At the SevenNet-l3i5 (machine-learned potential) level, trigonal SrOsFeO6 [No. 162] (remark: not the ground state) shows a minimum optical phonon frequency ω_min at the Γ point (imaginary modes negative) of 29.15 1/cm.

At the r2SCAN level, monoclinic Zr6Al2PN [No. 12] shows a crystallographic density Dx of 5.636 g/cm^3, an avg. NN distance rNN of 2.461 angstrom, an a-axis length of 11.67 angstrom, a unit cell dimension b of 3.507 angstrom, a c-axis length of 9.306 angstrom and an angle β between the conventional lattice vectors a and c of 91.10 deg.

At the MS1 level, monoclinic InB3P4 [No. 8] shows a theoretical bandgap energy of 0.0 eV.

According to r²SCAN+rVV10, orthorhombic HfRhPb [No. 62] (lattice fixed to that of HfRhGe) has a density of states within about 0.4 eV of the Fermi energy of 0.434 states/eV per atom.

According to PBEsol, RuMo5Cu2 [P-6m2] has a formation energy from the elements of 0.4 eV/atom.

According to PET-OMAD-S (machine-learned potential), monoclinic Ga2Al4N3As3 [No. 8] (remark: doubtful: this method may have relaxed the cell to another structure than the given one) has a minimum optical phonon frequency ω_min at the Γ point (imaginary modes negative) of 55.26 1/cm.

At the r2SCAN level, TiCo2Ge [P42/mmc] shows a cell volume per atom of 13 Å3/atom.

According to r2SCAN, orthorhombic Sc2MnCuSi4 [No. 38] (ε_biax = +2.4% in the (001) plane) has an a-axis length of 6.324 angstrom, a unit cell dimension b of 4.018 angstrom, a c-axis length of 9.394 angstrom, a crystallographic density Dx of 4.463 g/cm^3, an avg. NN distance rNN of 2.485 angstrom and a minimum first-shell distance around Si of 2.389 angstrom.

According to HSE06, trigonal Al3SbAs2 [No. 164] (33% unlike-species pairs, P3m1 ordering) (remark: doubtful: it includes the strain energy of another functional's geometry) has a total energy with respect to the P-3m1 configuration with 33% unlike-atom pairs of 0.864 meV/atom.

According to r²SCAN+D3(BJ), monoclinic LiH3O2 [No. 12] (ε_biax = +0.75% in the (001) plane) has a theoretical bandgap energy of 5.6 eV.

According to vdW-DF-cx, K2VBr6 [Fm-3m] (spins alternating (111) planes) has a net spin moment of 0.0 μB per atom.

According to rVV10, monoclinic GeCl3F3Si [No. 12] (2 GPa) has a cell volume per atom of 20 Å3/atom.

According to LDA, rhombohedral niobium disulphide [No. 166] (ε_biax = +2.4% in the (0001) plane) has a density of states within about 0.2 eV of the Fermi energy of 0.707 states/eV per atom, an average vF of 3.946 10⁵ m/s, an energy relative to the unstrained structure of 12.27 meV/atom and an average in-plane normal stress (+ tensile, − compressive) of 4.310 GPa.

At the r2SCAN level, rhombohedral Al6BAs7 [No. 160] shows a hole conductivity effective mass (directional harmonic mean) of 0.229 m_0.

At the PBEsol level, hexagonal Ta4Ni3 [No. 191] shows a density of states within about 0.2 eV of the Fermi energy of 0.892 states/eV per atom, a GH of 125.5 GPa, a Young's modulus E in the Hill approximation of 318.6 GPa, a C11 of 425.6 GPa, a C12 of 135.5 GPa and a C13 of 121.8 GPa.

At the HSE06 level, monoclinic tantala [No. 12] (12 GPa) shows a theoretical bandgap energy of 3.6 eV. Experimentally, Ta2O5 (phase not stated) at ambient pressure has a band gap of 3.9 eV.

According to LAK, rhombohedral La2ScTe [No. 166] (remark: doubtful: it includes the strain energy of another functional's geometry) has a formation energy from the elements of -0.6 eV/atom.

At the PBEsol level, tetragonal cupric bromide [No. 122] shows a density of states within about 0.2 eV of the Fermi energy of 1.309 states/eV per atom.

According to r²SCAN+rVV10, tetragonal KLiCrO4 [No. 82] has a theoretical bandgap energy of 3.3 eV.

According to r2SCAN, Zn2LaSi2 [P4/mmm] (on the lattice of Mg2LaSi2) has a density of states within about 0.2 eV of the Fermi energy of 0.298 states/eV per atom.

According to PBEsol+D3, rhombohedral GdAlH6 [No. 166] has a maximum atom-resolved spin moment of 7.030 μB.

According to r2SCAN, rhombohedral Rb2KCu3Sb2 [No. 166] has a crystallographic density Dx of 4.363 g/cm^3, an avg. NN distance rNN of 2.976 angstrom, an a-axis length of 6.240 angstrom, a c-axis length of 21.81 angstrom and a mean distance d_avg of the 2 nearest atoms from the Cu site of 2.516 angstrom.

According to HISS, monoclinic strontium iron niobate [No. 12] (ε_[010] = +2.4%, uniaxial) (remark: not the ground state) has a theoretical bandgap energy of 3.6 eV. In experiments on unstrained Sr2FeNbO6 (cubic double perovskite, Fm-3m), the band gap is 2.06 eV.

At the PET-OMat-S (machine-learned potential) level, tetragonal Na2SiMoN4 [No. 82] (lattice fixed to that of Na2GeMoN4) shows a B0 of 65 GPa.

At the HSE06+D3(BJ) level, monoclinic TiAsTe4 [No. 10] shows a theoretical bandgap energy of 0.0 eV.

At the HSE06 level, tetragonal HfFeNiSi2 [No. 119] shows a density of states within about 0.2 eV of the Fermi energy of 0.268 states/eV per atom.

At the r²SCAN+D3(BJ) level, BiSF [P63mc] shows a CBM effective mass of 0.56 m_0.

According to HSE06, tetragonal copper niobium selenide [No. 121] has a cell volume per atom of 22 Å3/atom.

At the v2-sregTM level, cubic MnRhCoGe [No. 216] (ε_[111] = +1%, uniaxial) shows a net spin moment of 1.3 μB per atom. As measured, MnRhCoGe (LiMgPdSn-type (Y-type) cubic Heusler, F-43m) has a saturation moment per atom of 1.225 μB (5 K, vibrating sample magnetometry up to 50 kOe).

At the LDA level, rhombohedral Pb4SnSe3Te2 [No. 166] (remark: doubtful: the gap is so narrow that the bands may be inverted) shows a hole conductivity effective mass (directional harmonic mean) of 0.084 m_0.

At the PBEsol level, rhombohedral TiInCl6 [No. 148] shows a C33 of 58.19 GPa, a C44 of 26.01 GPa, a Poisson's ratio νH in the Hill approximation of 0.197, a vL (polycrystal) of 3.891 km/s, a transverse elastic wave velocity in the polycrystal of 2.390 km/s and a Debye temperature derived from elastic moduli of 275.1 K.

At the PBEsol level, monoclinic Hf5Fe [No. 12] shows a cell volume per atom of 19 Å3/atom.